Simulation summary

[MACE-MPA-0 (machine-learned potential)] FeCl3, 2D form (remark: not the ground state): formation enthalpy = -0.85 eV atom⁻¹
[PET-OMAD-S (machine-learned potential)] defect chalcopyrite CdIn2Se4 [I-4]: formation enthalpy = -0.54 eV atom⁻¹
[PBEsol] Zn4SSe2Te [P3m1, trigonal], (11-20) surface, film thickness 6.0 Å: surface energy per unit area = 0.33 J/m²
[PBE] NaAlGe [P4/nmm, tetragonal], (100) surface, film thickness 10.5 Å: work function = 3.50 eV
[PBE] FeGa3 [P42/mnm, tetragonal], (001) surface, film thickness 9.7 Å (remark: doubtful: it includes the strain energy of another functional's geometry): surface energy per unit area = 1.71 J/m²
[PBE+D3(BJ)] MgCd3Zn2S6 [P1, triclinic], neutral sulfur antisite on the cadmium site (site 3 of 3), 24-atom cell, chemical potentials of the pure elements (remark: doubtful: it includes the strain energy of another functional's geometry): energy of formation = 3.28 eV
[PBEsol] Cu2InAlO4 [C2/m, monoclinic]: lowest optical phonon frequency at Γ (imaginary shown as negative) = 105.2 cm-1
[r2SCAN] PbSnSe2 [R-3m, rhombohedral], (11-20) surface, film thickness 13.0 Å: valence band maximum below the vacuum level = 4.58 eV
[PBE+D3] GaAl2As3 [Imm2, orthorhombic]: bulk modulus K = 69 GPa
[revPBE+D3(BJ)+SOC] PbSiCS [R3m], sheet, 1 layer (remark: doubtful): valence band maximum below the vacuum level = 4.25 eV
[MACE-MPA-0 (machine-learned potential)] In3Al2P3As2 [R3m, rhombohedral]: cell volume per atom = 25.2 A^3/atom
[PBE+D3(BJ)] Bi3SbTe6 [Pm, monoclinic], 2D form, 2 layers thick (remark: doubtful): valence band maximum below the vacuum level = 4.87 eV
[PBEsol] Si5Ge2Sn3 [Cm, monoclinic]: a = 21.41 Å, unit-cell edge length b = 4.078 Å, lattice parameter c = 5.755 Å, lattice parameter β (conventional cell) = 105.4 degrees
[PBE+D3(BJ)] CdHgI4 [P-4m2], Te substituting for I (next to 2 Cd), 1 in 16: total spin magnetic moment of the cell = 1 μB, maximum local spin moment = 0.324 μB
[r2SCAN] TaTiAl8 [P2/m, monoclinic], (110) surface, film thickness 7.6 Å (remark: doubtful: it includes the strain energy of another functional's geometry): surface energy per unit area = 1.39 J/m²
[r2SCAN] BAs, neutral B vacancy in a sheet, 32-atom cell, B-rich: energy of formation = 2.95 eV
[PET-MAD-S 1.6 (machine-learned potential)] Mg3ZnSn2Si2N8 [C2, monoclinic]: cell volume per atom = 12.1 A^3/atom
[r²SCAN+SOC] SrCu2Sb2 [P4/nmm, tetragonal], (110) surface, film thickness 9.0 Å: work function = 4.07 eV
[PBE] Li2GaAlO4 [C2221, orthorhombic], zinc-on-lithium substitution (site 1 of 2), 1/8 substitution: calculated largest gap near E_F = 3.493 eV, calculated gap between the highest occupied and lowest unoccupied levels = 0.000 eV
[PBE] CdInAlO4 [R3m, rhombohedral]: hole effective mass (harmonic mean over directions) = 2.687 m0
[PBE] TiNbCN [P4/mmm, tetragonal], (110) surface, film thickness 4.4 Å: nearest-neighbor distance averaged over all atoms = 2.091 Å, separation of the film's two opposite outermost atomic planes = 2.309 Å, smallest interatomic separation = 2.031 Å
[HSE06@PBE] BN [P-6m2, hexagonal], 2D form, 1 ML: calculated smallest direct gap = 6.145 eV; vs measured: BN (hexagonal (layered), P63/mmc): smallest direct gap = 6.42 eV (film, 300 K, photocurrent excitation spectroscopy)
[HSE06@PBE] SiGe [C2/c, monoclinic], (010) surface, slab thickness 11.8 Å, H-passivated: CBM depth below vacuum = 3.26 eV
[PET-OMat-S (machine-learned potential)] ZrTi3N4 [C2/m, monoclinic]: formation enthalpy = -1.75 eV atom⁻¹